DFT results

We ran GFN1-xTB (tight binding) on NbWS3Se (P3m1) (remark: doubtful: it relaxed to a cell whose proportions differ from the given one's by over 8%) and found that its density of electronic states g(E) within roughly 0.2 eV on either side of the Fermi level is 0.771 states/eV per atom, its elastic stiffness coefficient c11 is 152.2 GPa, its elastic stiffness coefficient c12 is 34.19 GPa, its elastic stiffness coefficient c13 is 14.17 GPa, its elastic stiffness coefficient c33 is 107.3 GPa and its elastic stiffness coefficient c44 is -0.42 GPa. When ordered Sn0.125Si0.875 (R3) (at the lattice parameters of GeSi7) is calculated with r2SCAN, the density of electronic states g(E) within roughly 0.2 eV on either side of the Fermi level is 0.066 states/eV per atom. We ran PBE+D3(BJ) on Al4C2Sn (R3m) (at a pressure of 2 GPa) and found that its density of electronic states g(E) within roughly 0.2 eV on either side of the Fermi level is 0.223 states/eV per atom. We ran r2SCAN on a two-dimensional crystal of VPBr and found that its density of electronic states g(E) within roughly 0.2 eV on either side of the Fermi level is 0.570 states/eV per atom, its spin polarisation of the electronic states near the Fermi level is -45.82 % and its largest on-site spin moment is 0.450 μ_B. We ran PBEsol on Fe3Co2Mn (P-3m1) (+2% isotropic strain within the (10-10) plane) and found that its density of electronic states g(E) within roughly 0.2 eV on either side of the Fermi level is 0.950 states/eV per atom, its spin polarisation of the electronic states near the Fermi level is 32.71 %, its largest on-site spin moment is 2.666 μ_B, its strain energy E_s is 10.01 meV atom⁻¹ and its mean in-plane stress (negative in compression) is 7.012 GPa. We ran PBEsol on beta-SrSi2 (I41/amd) and found that its density of electronic states g(E) within roughly 0.2 eV on either side of the Fermi level is 0.310 states/eV per atom. When In2HfTaSi2 (P-3m1) (at the lattice parameters of In2HfZrSi2) is calculated with PW91, the density of electronic states g(E) within roughly 0.2 eV on either side of the Fermi level is 0.601 states/eV per atom. We ran SCAN on BiSe3 (R3m) and found that its density of electronic states g(E) within roughly 0.2 eV on either side of the Fermi level is 0.634 states/eV per atom and its average v_F is 6.682 10⁵ m/s. When Ir2PtRuSi4 (Pm) is calculated with PBEsol, the density of electronic states g(E) within roughly 0.2 eV on either side of the Fermi level is 0.332 states/eV per atom. We ran PBEsol on TiMnB (Fmmm) and found that its density of electronic states g(E) within roughly 0.2 eV on either side of the Fermi level is 0.751 states/eV per atom. When LiAuAsCl (Pmmn) is calculated with PBE+D3 (remark: doubtful: the k-mesh, or the interpolation on it, may be too coarse), the density of electronic states g(E) within roughly 0.2 eV on either side of the Fermi level is 0.163 states/eV per atom. We ran PBEsol on Co3Ni4Cu (P3m1) and found that its density of electronic states g(E) within roughly 0.2 eV on either side of the Fermi level is 1.132 states/eV per atom, its spin polarisation of the electronic states near the Fermi level is -71.40 % and its largest on-site spin moment is 1.684 μ_B. We ran PBEsol on hcp titanium (at a pressure of 4 GPa) and found that its density of electronic states g(E) within roughly 0.2 eV on either side of the Fermi level is 1.035 states/eV per atom, its average v_F is 2.809 10⁵ m/s, its isotropically averaged Drude plasma energy is 4.072 eV, its intraband plasma energy for polarisation parallel to the basal plane is 4.026 eV, its intraband plasma frequency ω_p (E ∥ c) is 4.163 eV and its ⟨ρλ⟩ (orientational average) is 11.03 10⁻¹⁶ Ω m². In the lab, Ti (P63/mmc) at ambient pressure shows a plasma energy of 2.52 eV (Drude fit by eye to infrared optical constants). We ran LDA on ordered Ti0.5Hf0.5Si0.5Ge0.5 (Pmm2) and found that its density of electronic states g(E) within roughly 0.2 eV on either side of the Fermi level is 0.539 states/eV per atom. When Fe7Ru (P-6m2) (at a pressure of 4 GPa) is calculated with r2SCAN (remark: doubtful), the density of electronic states g(E) within roughly 0.2 eV on either side of the Fermi level is 1.057 states/eV per atom. When AuPb2Ge2 (Aea2) is calculated with PBEsol, the density of electronic states g(E) within roughly 0.2 eV on either side of the Fermi level is 0.444 states/eV per atom.